When Rb2O (cubic, Fm-3m) is measured, the formation enthalpy is -337 kJ/mol (298 K). orthorhombic dirubidium oxide in Pnma, orthorhombic was studied in r²SCAN+rVV10, where its formation energy equals -1.1 eV per atom.
hexagonal Ta$_2$B$_9$ in P$\bar{6}$2m, hexagonal was studied in DFT-r2SCAN, where its density equals 8.44 g/cm³, its energy above competing phases equals 643 meV/atom, its cohesive energy equals 6.31 eV/atom and its states at Fermi level equals 0.21 per eV per atom.
tetragonal LiCr$_2$O$_4$ in P4$_1$22, tetragonal (transition: Curie) was studied in r²SCAN+U fit to orders, where its mean-field Curie temperature by the fit to orders equals 104 K, its Curie-Weiss temperature by the fit to orders equals 83 K, its magnon bandwidth by the fit to orders equals 49 meV and its spin-wave stiffness by the fit to orders equals 38 meV Å².
cubic RhSn$_4$ in Im$\bar{3}$m, cubic was studied in DFT-r2SCAN, where its volume equals 25 Å³ per atom.
rhombohedral CuNbO$_3$ in R3c, rhombohedral was studied in DFT-r2SCAN, where its density equals 6.12 g/cm³, its energy above competing phases equals 77 meV/atom and its cohesive energy equals 5.87 eV/atom.
EuOs2P2 in I4/mmm was studied in DFT-r2SCAN, where its net magnetic moment equals 1.4 μB per atom.
KMn4Sb3 in P4/mmm was studied in DFT-r2SCAN, where its formation energy equals -0.3 eV per atom.
Within r²SCAN+rVV10, monoclinic NaVS$_2$ in Cm, monoclinic is found to have a net magnetic moment of 0.5 μB per atom.
Within DFT-r2SCAN, monoclinic Ca$_5$YIr$_2$ in P2/c, monoclinic is found to have a formation energy of -0.4 eV per atom.
cubic GdMgCu$_4$ in F$\bar{4}$3m, cubic was studied in DFT-r2SCAN, where its density equals 7.78 g/cm³, its energy above competing phases equals -35 meV/atom, its cohesive energy equals 3.75 eV/atom and its states at Fermi level equals 0.44 per eV per atom.
Within r²SCAN+rVV10, tetragonal MnTlAs in P4/nmm, tetragonal is found to have a density of 7.83 g/cm³, an energy above competing phases of 14 meV/atom, a cohesive energy of 3.25 eV/atom and a states at Fermi level of 0.13 per eV per atom.
When HfGeTe4 (Cmc21) is measured, the volume is 29.03 Å³/atom (290 K, diffraction). orthorhombic HfGeTe$_4$ in Cmc2$_1$, orthorhombic was studied in DFT-PBE, where its volume equals 32 Å³ per atom.
Within DFT-r2SCAN, YbCo4P12 in Im-3 is found to have a volume of 14 Å³ per atom.
Within r²SCAN+U, Sr2Mn3O8 in C2/m is found to have a formation energy of -2.4 eV per atom.
Within DFT-r2SCAN, monoclinic K$_4$Mn$_3$H$_2$S$_6$ in C2, monoclinic is found to have a formation energy of -1.1 eV per atom.
Within PBEsol against the same mixture, monoclinic NaNi$_2$GeO$_6$ in C2/m, monoclinic (compare: mixture) is found to have an energy in PBEsol above the mixture of its competing phases of -2 meV per atom.